DFT results

When ZnGaYLa in F-43m, cubic (with the lattice vectors of LaYGaAl) is calculated with r2SCAN, the electron-phonon coupling strength λ is 0.485 and the electronic mean free path at room temperature is 5.014 nm.
When Ti2CGe MAX phase ((10-10) biaxial strain, ε∥ = +1.5%, ε⊥ = 0) is calculated with PBEsol, the electron-phonon coupling strength λ is 0.352 and the electronic mean free path at room temperature is 7.792 nm.
When Sc4As3Se in Cmmm, orthorhombic (with the lattice vectors of Sc4As3S) is calculated with PBEsol, the electron-phonon coupling strength λ is 0.178 and the electronic mean free path at room temperature is 15.00 nm.
When NiSbSe in Pmn21 (on the lattice of CuSbSe) is calculated with r2SCAN, the electron-phonon coupling strength λ is 0.374 and the electronic mean free path at room temperature is 5.811 nm.
We ran PBEsol on Rh3Pt in Pmm2, orthorhombic and found that its electron-phonon coupling strength λ is 0.590 and its electronic mean free path at room temperature is 3.509 nm.
We ran PBEsol on IrPt3 in Pm-3m and found that its electron-phonon coupling strength λ is 0.442 and its electronic mean free path at room temperature is 5.790 nm.
We ran PBEsol on C54 titanium disilicide ((100) biaxial strain, ε = +1.6%) and found that its electron-phonon coupling strength λ is 0.287 and its electronic mean free path at room temperature is 11.11 nm.
We ran r2SCAN on In3AgNi2 in Cmmm, orthorhombic and found that its electron-phonon coupling strength λ is 0.374 and its electronic mean free path at room temperature is 11.49 nm.
When Al3Ir in Cmcm, orthorhombic is calculated with PBEsol, the electron-phonon coupling strength λ is 0.231 and the electronic mean free path at room temperature is 14.66 nm.
We ran PBEsol on AlLa3 in Pm-3m, cubic (remark: doubtful) and found that its electron-phonon coupling strength λ is 1.782 and its electronic mean free path at room temperature is 1.349 nm. In experiments on it, the electron–phonon coupling constant is 0.88 (single crystal, by McMillan's formula, McMillan equation).
When TaVP2 in Pmc21, orthorhombic is calculated with r2SCAN, the electron-phonon coupling strength λ is 0.328 and the electronic mean free path at room temperature is 4.515 nm.
We ran PBEsol on SnPdMgLi in F-43m, cubic and found that its electron-phonon coupling strength λ is 0.287 and its electronic mean free path at room temperature is 15.30 nm.
We ran PBEsol on MoVP2 in Pmm2, orthorhombic (superlattice, 3/3 stacking) and found that its electron-phonon coupling strength λ is 0.280 and its electronic mean free path at room temperature is 6.311 nm.
We ran PBEsol on Al4NiPdY2 in Amm2, orthorhombic (with the lattice vectors of Y2PdAuAl4) and found that its electron-phonon coupling strength λ is 0.411 and its electronic mean free path at room temperature is 5.628 nm.
We ran r2SCAN on W4TaN5 in Amm2, orthorhombic and found that its electron-phonon coupling strength λ is 1.546 and its electronic mean free path at room temperature is 1.813 nm.
When YN2 in C2/c, monoclinic is calculated with r2SCAN, the electron-phonon coupling strength λ is 0.734 and the electronic mean free path at room temperature is 3.164 nm.